First-principles data

crystal; space group; system; experiment; method; calculated band gap [eV]
GaGeTe; R-3m; -; -; HSE06; 0.90
Al4CaRh; Pmma, #51; -; -; r2SCAN; 0.00
Al4As5Ga; P3m1, #156; -; -; DD-r2SCANH with spin-orbit coupling; 2.25
Cs2BeGeTe4; Fddd; -; -; HSE06; 1.67
CdZn2Ge3As2P4; Fdd2; -; -; HSE06; 1.54
BiS3Sb; Pnma, #62; -; -; HSE06+D3; 1.77
BCuO2; I-42d, #122; -; -; HSE06; 2.89
In2AlN3; Cmc21; -; -; r2SCANh; 2.02
Cs2I5NaTeZr; I4, #79; start: r²SCAN; -; GW (G0W0@r2SCAN); 3.08
AlLaLi2Se4; I-42m, #121; -; -; DD-r2SCANH with spin-orbit coupling; 2.95
BeCaMg18SSe19; P3m1, #156; -; -; r2SCAN+rVV10; 0.67
Ca3Lu2Mo3O20Ta2; C2/c, #15; -; -; HSE06; 4.80
NaInSb3As; Pnma; -; -; HSE06; 0.71
Bi2ILaTe4; P3m1, #156; -; -; HSE06; 1.26
Co2AlRh3S8; R3m; -; -; HSE06; 0.70
Cu2I4Zn; I-42m, #121; -; Cu2I4Zn (I-42m): band gap = 3.1 eV (film, optical absorption); DD-r2SCANH with spin-orbit coupling; 3.44
As2Ca3Li2Mg3NaSbTe3; P3m1, #156; -; -; TASK; 2.23
GaGeLiSe4; I-4, #82; -; -; DD-r2SCANH with spin-orbit coupling; 2.94
Ga3GeMgN5; C222_1, #20; -; -; HSE06; 3.29
BeB2CN4; Cm; -; -; rev-vdW-DF2; 3.06
Hf2Si3; Pmmn; -; -; r2SCAN+rVV10; 0.00
SnWO4; P213; -; band gap = 2.7 eV (β, approximate); r2SCANh; 4.69
GaIn3S4; R3m, #160; -; -; DD-r2SCANH with spin-orbit coupling; 2.21
CaO11V4; C2/m, #12; -; -; r2SCAN; 1.42
SbSe; P2_1/m, #11; -; -; r2SCAN+rVV10; 0.25
GaPt2S2Sb; P2_1, #4; -; -; HSE06; 0.44
F4H7Mg5NO10Zn; P2_1, #4; -; -; HSE06; 4.17
B2Cu2Pt4S10Si; Pmna, #53; -; -; r2SCAN; 0.66
Al2Ga3In3Mg8N16Sr4; Cm, #8; -; -; HSE06; 1.73
BeMgTe4Zn2; I-4, #82; -; -; G0W0 with spin-orbit coupling; 2.97
RbNbSe2; P63/mmc; -; -; HSE06; 1.20
Cs2Te; P4_2/mnm, #136; -; Cs2Te (Pnma): band gap = 3.2 eV (p-type); r2SCAN; 1.56